Simulation summary

According to r²SCAN-L, KO3Ta (#221) has a cell volume per atom of 12.8 Å3/atom. When KO3Ta (Pm-3m) is measured, the volume is 12.69 Å³/atom (298 K, diffraction).